{"formula": "V2CAs", "sg": "P63/mmc", "expt.": "a = 3.11, c = 11.3 Å (MAX phase)", "xc": "PBE+D3", "unit-cell parameter a [Å]": 3.067, "c-axis length [Å]": 11.284}
{"formula": "cubic KO3Ta", "expt.": "a = 3.989 Å (perovskite, cubic or pseudocubic cell)", "xc": "r2SCAN+D3", "unit-cell parameter a [Å]": 3.981}
{"formula": "CrB-type NiZr", "expt.": "a = 3.262, b = 9.972, c = 4.103 Å (orthorhombic Cmcm, 300 K, powder XRD, on the paper's own axes)", "xc": "r2SCANh", "unit-cell parameter a [Å]": 3.233, "unit-cell parameter b [Å]": 10.047, "c-axis length [Å]": 4.049}
{"formula": "Cl3CsIn", "sg": "#87", "xc": "optB88-vdW", "unit-cell parameter a [Å]": 16.971, "c-axis length [Å]": 11.058}
{"formula": "EuIrGe3", "sg": "I4mm", "expt.": "a = 4.43, c = 10.041 Å (tetragonal BaNiSn3-type, powder XRD)", "xc": "PBE", "unit-cell parameter a [Å]": 4.456, "c-axis length [Å]": 10.139}
{"formula": "CsTe3TmZn", "sg": "#63", "expt.": "a = 4.347, b = 16.712, c = 11.516 Å (153 K, diffraction, on the paper's own axes)", "xc": "rev-vdW-DF2", "unit-cell parameter a [Å]": 4.361, "unit-cell parameter b [Å]": 16.707, "c-axis length [Å]": 11.515}
{"formula": "Cd2SnO4", "sg": "Pbam", "expt.": "a = 5.546, b = 9.888, c = 3.193 Å (diffraction, on the paper's own axes)", "xc": "PBE0", "unit-cell parameter a [Å]": 5.568, "unit-cell parameter b [Å]": 9.963, "c-axis length [Å]": 3.194}
{"formula": "Ba8S15Sn4", "sg": "#29", "xc": "r2SCANh", "unit-cell parameter a [Å]": 28.895, "unit-cell parameter b [Å]": 8.606, "c-axis length [Å]": 25.549}
{"formula": "Ca2AlTaO6", "sg": "P21/c", "xc": "RPBE", "unit-cell parameter a [Å]": 5.452, "unit-cell parameter b [Å]": 5.521, "c-axis length [Å]": 9.462, "angle β between lattice vectors a and c [degrees]": 125.07}
{"formula": "CsGdZnTe3", "sg": "Cmcm", "expt.": "a = 4.416, b = 16.715, c = 11.699 Å (153 K, diffraction, on the paper's own axes)", "xc": "r2SCAN+rVV10", "unit-cell parameter a [Å]": 4.413, "unit-cell parameter b [Å]": 16.711, "c-axis length [Å]": 11.714}
{"formula": "KF", "sg": "Fm-3m", "expt.": "a = 5.33 Å", "xc": "SCAN", "unit-cell parameter a [Å]": 5.285}
{"formula": "monazite-type O4SeSr", "expt.": "b = 7.34 Å (single crystal, single-crystal X-ray diffraction, on the paper's own axes)", "xc": "BEEF-vdW", "unit-cell parameter a [Å]": 7.023, "unit-cell parameter b [Å]": 7.530, "c-axis length [Å]": 8.830, "angle β between lattice vectors a and c [degrees]": 126.66}
{"formula": "pseudobrookite-type MgO5Ti2", "expt.": "a = 3.745, b = 9.728, c = 9.99 Å (diffraction, on the paper's own axes)", "xc": "LDA", "unit-cell parameter a [Å]": 3.695, "unit-cell parameter b [Å]": 9.613, "c-axis length [Å]": 9.877}
{"formula": "Al2MgO4 spinel", "sg": "#227", "expt.": "a = 8.084 Å (spinel)", "xc": "BLYP", "unit-cell parameter a [Å]": 8.209}
{"formula": "lacunar spinel GaSe8V4", "sg": "#216", "expt.": "a = 10.141 Å (cubic lacunar spinel, powder, 300 K, x-ray diffraction)", "xc": "LDA", "unit-cell parameter a [Å]": 9.894}
{"formula": "BrCsI2Pb", "sg": "#62", "xc": "PBE", "unit-cell parameter a [Å]": 9.113, "unit-cell parameter b [Å]": 11.841, "c-axis length [Å]": 8.771}
{"formula": "inverse Heusler CoFe2Si", "expt.": "a = 5.64 Å (polycrystal, 295 K, powder X-ray diffraction)", "xc": "BLYP", "unit-cell parameter a [Å]": 5.683}
{"formula": "A15 Nb3Pb", "sg": "Pm-3n", "expt.": "a = 5.27 Å (diffraction)", "xc": "r2SCANh", "unit-cell parameter a [Å]": 5.340}
{"formula": "Pd3Si", "sg": "Pnma", "expt.": "a = 5.735, b = 7.555, c = 5.26 Å (diffraction, on the paper's own axes)", "xc": "B3LYP", "unit-cell parameter a [Å]": 5.931, "unit-cell parameter b [Å]": 7.680, "c-axis length [Å]": 5.370}
{"formula": "orthorhombic Br2Pb", "expt.": "a = 8.059, b = 4.732, c = 9.54 Å (diffraction, on the paper's own axes)", "xc": "r2SCAN0", "unit-cell parameter a [Å]": 8.144, "unit-cell parameter b [Å]": 4.731, "c-axis length [Å]": 9.795}
{"formula": "cubic Laves phase Ir2Nd", "expt.": "a = 7.605 Å (C15 Cu2Mg type)", "xc": "LAK", "unit-cell parameter a [Å]": 7.731}
{"formula": "NiSO4·H2O", "sg": "#15", "expt.": "a = 6.829, b = 7.605, c = 7.463 Å (monoclinic kieserite type (alpha), single crystal, 293 K, C2/c setting, single-crystal XRD, on the paper's own axes)", "xc": "revPBE+D3", "remark": "D3 may have made this false", "unit-cell parameter a [Å]": 6.801, "unit-cell parameter b [Å]": 7.750, "c-axis length [Å]": 7.505, "angle β between lattice vectors a and c [degrees]": 117.30}
{"formula": "3C-CSi", "sg": "#216", "expt.": "a = 4.359 Å (3C, 300 K)", "xc": "LDA", "unit-cell parameter a [Å]": 4.329}
{"formula": "CdI6Tl4", "sg": "#128", "expt.": "a = 9.231, c = 9.595 Å (293 K, diffraction)", "xc": "LDA", "unit-cell parameter a [Å]": 8.799, "c-axis length [Å]": 9.448}
{"formula": "C15 Co2Zr", "sg": "#227", "expt.": "a = 6.9 Å (C15)", "xc": "PBE", "unit-cell parameter a [Å]": 6.902}
{"formula": "Ba2S4Zr", "sg": "#139", "expt.": "a = 4.854, c = 15.911 Å (single crystal, 100 K, single-crystal X-ray diffraction)", "xc": "r2SCAN+D4", "unit-cell parameter a [Å]": 4.968, "c-axis length [Å]": 15.779}
{"formula": "CsB3O5", "sg": "P212121", "expt.": "a = 6.213, b = 8.521, c = 9.17 Å (diffraction, on the paper's own axes)", "xc": "PBE0", "unit-cell parameter a [Å]": 5.999, "unit-cell parameter b [Å]": 8.471, "c-axis length [Å]": 9.935}
{"formula": "α-BW", "sg": "#141", "expt.": "a = 3.115, c = 16.92 Å (α-MoB type, tetragonal)", "xc": "optB88-vdW", "unit-cell parameter a [Å]": 3.147, "c-axis length [Å]": 16.999}
{"formula": "HgCr2Se4", "sg": "Fd-3m", "expt.": "a = 10.743 Å (spinel)", "xc": "PBEsol", "unit-cell parameter a [Å]": 10.694}
{"formula": "TiP-type CMo", "expt.": "a = 2.932, c = 10.97 Å (γ', TiP type, probably stabilised by oxygen or other impurities)", "xc": "r2SCAN+D3", "unit-cell parameter a [Å]": 3.005, "c-axis length [Å]": 10.587}
{"formula": "Cu3Au-type Cu3Pt", "expt.": "a = 3.682 Å (ordered Cu3Au type)", "xc": "HSE06", "unit-cell parameter a [Å]": 3.713}
{"formula": "B20 MnSi", "expt.": "a = 4.56 Å", "xc": "r2SCAN+rVV10", "unit-cell parameter a [Å]": 4.547}